| crystal | symmetry | theory | E_form [eV/atom] | measured |
|---|---|---|---|---|
| Rb3Cd4F12 | Im-3m | DFT (r2SCAN) | -2.53 | - |
| YZnPO | P4/nmm | DFT (r2SCAN) | -2.05 | - |
| C10H6BrN3S | P-1 | r2SCAN+rVV10 | 0.14 | - |
| TiVI6 | P-31m | r2SCAN+U+rVV10 | -0.75 | - |
| Ag5Au5Al2 | C2/m | DFT (r2SCAN) | -0.15 | - |
| BaNi12B6 | R-3m | DFT (r2SCAN) | -0.32 | - |
| Rb3ZrSe3 | C2/m | r2SCAN+rVV10 | -1.43 | - |
| Ce3PuO7 | Cmcm | r2SCAN+U | -3.73 | - |
| Sr2Mg5In3 | Ibam | DFT (r2SCAN) | -0.27 | - |
| NdPdAs | P63/mmc | DFT (r2SCAN) | -1.32 | - |
| ordered FeTe0.25Se0.75 | Amm2 | r2SCAN+rVV10 | -0.31 | - |
| YSc5Al4 | P4/mmm | DFT (r2SCAN) | -0.36 | - |
| La3Tc2O10 | C2/m | DFT (r2SCAN) | -2.74 | - |
| Sn3PS4F3 | R3 | DFT (r2SCAN) | -1.20 | - |
| Mn2VAl | Fm-3m | DFT (r2SCAN) | -0.36 | - |
| TlAg2Np3S8 | R3m | r2SCAN+rVV10 | -1.19 | - |
| CeSb | Fm-3m | r2SCAN+rVV10 | -1.36 | formation enthalpy -1.306 eV/atom (calorimetry) |
| ScHfCoNi | F-43m | DFT (r2SCAN) | -0.37 | - |
| SrAg2PbCl6 | R-3 | r2SCAN+rVV10 | -1.51 | - |
| LiPaVO5 | C2/c | DFT (r2SCAN) | -3.04 | - |
| LaCo2Si | R-3m | DFT (r2SCAN) | -0.38 | - |
| Ba10Bi4O3 | I4/mmm | r2SCAN+rVV10 | -1.74 | - |
| AgInCr2O8·2H2O | P-1 | DFT (r2SCAN) | -1.43 | - |
| SrCu3Si | Imma | DFT (r2SCAN) | -0.20 | - |
| Ba2Ag4In5 | Fmmm | DFT (r2SCAN) | -0.32 | - |
| ScF3 | Pm-3m | DFT (r2SCAN) | -4.26 | formation enthalpy -1612 kJ/mol |
| Ba3TeO6 | R-3 | DFT (r2SCAN) | -2.48 | - |
| Hf6CrSi2 | P-62m | DFT (r2SCAN) | -0.38 | - |
| ScZr2Al | I4/mmm | DFT (r2SCAN) | -0.26 | - |
| Ca2PdAuP2 | P-6m2 | DFT (r2SCAN) | -1.08 | - |
| Ce2Ni2Zn | Immm | DFT (r2SCAN) | -0.32 | - |
| Ti2MnCoIr2Ga2 | P-4m2 | DFT (r2SCAN) | -0.69 | - |